{"compound": "SrNbSbS6", "space_group": "P312", "system": "+1.5% uniaxial strain along [0001]", "method": "GGA-PBEsol", "computed band-gap energy [eV]": 0.00}
{"compound": "Hg₂SeTe", "space_group": "P3m1", "system": "+1.2% [112̄0] uniaxial strain", "method": "GGA-PBEsol", "cell parameter a [Å]": 4.469, "cell parameter along the c axis [Å]": 7.319, "ρ_calc [g/cm³]": 7.901, "mean distance to the closest neighbouring atom [Å]": 2.702, "shortest Te–neighbor distance in the first coordination shell [Å]": 2.793, "maximum first-shell Te–neighbour separation r_max [Å]": 2.833}
{"compound": "HfNb₂O₆", "space_group": "P3̄m1", "method": "MACE-MPA-0 (machine-learned potential)", "B0 [GPa]": 280}
{"compound": "Sc2SeTe2", "system": "sheet, -2.4% uniaxial strain in its plane, at right angles to a shortest lattice vector", "method": "HSE", "remark": "doubtful", "electron affinity [eV]": 4.44}
{"compound": "HfTa₂S₅Se", "space_group": "P3m1", "method": "HSE", "computed band-gap energy [eV]": 0.00}
{"compound": "Gd₂WBC", "space_group": "P4₂/mnm", "method": "PBE+U", "maximum local spin moment [μB]": 6.930}
{"compound": "Sc₃TiO₆", "space_group": "P6̄2m", "method": "HSEsol", "magnetization M [μ_B/atom]": 0.10}
{"compound": "Ga₃AlO₆", "space_group": "Cm", "system": "+1.5% [001] uniaxial strain", "method": "MACE-MPA-0 (machine-learned potential)", "total energy per atom referenced to zero strain [meV per atom]": 1.649, "axial stress under uniaxial loading (tensile positive) [GPa]": 3.299}
{"compound": "vacancy-ordered double perovskite rubidium hexachlorostannate", "system": "+1.5% [110] uniaxial strain", "method": "r²SCAN", "total energy per atom referenced to zero strain [meV per atom]": 0.391, "axial stress under uniaxial loading (tensile positive) [GPa]": 0.275}
{"compound": "chalcopyrite zinc tin phosphide", "method": "HSE06@PBE", "computed band-gap energy [eV]": 1.66, "measured": "band gap 1.66 eV"}
{"compound": "Bi₃SbTe₆", "system": "sheet", "method": "HSE06+D3(BJ)", "computed smallest valence-to-conduction band gap at the same k-point [eV]": 1.561}
{"compound": "CsRbCl₂", "space_group": "P3̄m1", "system": "biaxial ε∥ = +1%, (0001) plane", "method": "GGA-PBEsol", "relative change in the (0001) interplanar spacing [%]": -0.693}
{"compound": "GeSi₃O₈", "space_group": "C2", "system": "biaxial ε∥ = +1%, (001) plane", "method": "HSE06@PBE", "computed band-gap energy [eV]": 6.53}
{"compound": "Se₂MoO₉", "space_group": "Cmmm", "system": "under an applied pressure of 3 GPa", "method": "GGA-PBEsol", "cell parameter a [Å]": 6.840, "unit cell dimension b [Å]": 12.26, "cell parameter along the c axis [Å]": 3.663, "ρ_calc [g/cm³]": 4.303, "mean distance to the closest neighbouring atom [Å]": 1.803, "shortest Se–neighbor distance in the first coordination shell [Å]": 1.777}
{"compound": "In5S5Cl", "space_group": "P21/m", "method": "HSE06@PBE", "computed band-gap energy [eV]": 1.91}
{"compound": "W4S7Se", "space_group": "Pm", "system": "-0.5% uniaxial strain along [010]", "method": "PBE+D3(BJ)", "average volume per atom [Å^3/atom]": 17.6}
{"compound": "delta-niobium mononitride", "method": "GGA-PBEsol", "B0 [GPa]": 337, "measured": "bulk modulus 292 GPa (single crystal, from measured single-crystal elastic constants)"}
{"compound": "HfGeSi₂O₈", "space_group": "P3m1", "system": "under an applied pressure of 4.5 GPa", "method": "BLYP", "electron effective mass [mₑ]": 0.75}
{"compound": "KBiTi₂O₆", "space_group": "Pmm2", "system": "under an applied pressure of 7.5 GPa", "method": "MACE-MPA-0 (machine-learned potential)", "average volume per atom [Å^3/atom]": 12.0}
{"compound": "TaW₃Mo₂N₆", "space_group": "P3m1", "system": "biaxial ε∥ = +0.8%, (0001) plane", "method": "r²SCAN", "average DOS within approximately ±0.4 eV of the Fermi level [states/eV per atom]": 0.496, "total energy per atom referenced to zero strain [meV per atom]": 2.697, "average in-plane stress (tensile positive) [GPa]": 5.215}
{"compound": "MnFeNi₆", "space_group": "P4/mmm", "system": "under an applied pressure of 10 GPa", "method": "SevenNet-0 (machine-learned potential)", "average volume per atom [Å^3/atom]": 10.6}
{"compound": "Si₂Ge", "space_group": "P6₃/mmc", "method": "MACE-MPA-0 (machine-learned potential)", "average volume per atom [Å^3/atom]": 16.5}
{"compound": "Be12Pt", "space_group": "I4/mmm", "method": "r²SCAN", "B0 [GPa]": 137}
{"compound": "Na2NiO2", "space_group": "I4/mmm", "method": "GGA-PBEsol", "remark": "not the ground state; without LO-TO splitting", "highest phonon wavenumber at q = 0 (without LO–TO splitting) [cm-1]": 810}
{"compound": "W₄HfCN₄", "space_group": "R3m", "method": "MACE-MPA-0 (machine-learned potential)", "lowest zone-centre optic mode frequency (negative when imaginary) [cm-1]": -77.41}
{"compound": "In₃GaSb₄", "space_group": "P4̄3m", "method": "GGA-PBE", "remark": "doubtful", "Voigt–Reuss–Hill shear modulus [GPa]": 17.70, "Hill-averaged Young's modulus [GPa]": 46.07, "stiffness matrix element C11 [GPa]": 55.57, "stiffness matrix element C12 [GPa]": 30.19, "stiffness matrix element C44 [GPa]": 22.12, "Voigt-Reuss-Hill Poisson ratio ν_VRH": 0.301}
{"compound": "CoNi₄Si₁₀", "space_group": "I4/mmm", "method": "DFT-LDA", "remark": "doubtful: it includes the strain energy of another functional's geometry", "E_form [eV/atom]": -0.43}
{"compound": "rock-salt scandium monosulfide", "space_group": "Fm3̄m", "system": "biaxial ε∥ = -1.5%, (110) plane", "method": "BLYP", "average DOS within approximately ±0.2 eV of the Fermi level [states/eV per atom]": 0.585, "mean carrier speed at the Fermi energy [10⁵ m/s]": 6.561, "total energy per atom referenced to zero strain [meV per atom]": 4.277, "average in-plane stress (tensile positive) [GPa]": -2.616}
{"compound": "MnCoNi₆", "space_group": "P4/mmm", "system": "-1% [001] uniaxial strain", "method": "GGA-PBEsol", "mean strain normal to the load axis [%]": 0.380}
{"compound": "lithium formate monohydrate (LiCH₃O₃)", "system": "under an applied pressure of 1 GPa", "method": "PET-OMat-S+D3(BJ) (machine-learned potential)", "average volume per atom [Å^3/atom]": 9.0}
{"compound": "Ba₃SeTe₂", "space_group": "P6̄m2", "method": "MACE-MPA-0 (machine-learned potential)", "Voigt–Reuss–Hill shear modulus [GPa]": 17.92, "Hill-averaged Young's modulus [GPa]": 44.91, "stiffness matrix element C11 [GPa]": 51.34, "stiffness matrix element C12 [GPa]": 19.19, "stiffness matrix element C13 [GPa]": 17.73, "stiffness matrix element C33 [GPa]": 61.68}
{"compound": "Bi₂Cr₃SbO₉", "space_group": "C2/m", "method": "r²SCAN", "maximum local spin moment [μB]": 2.820}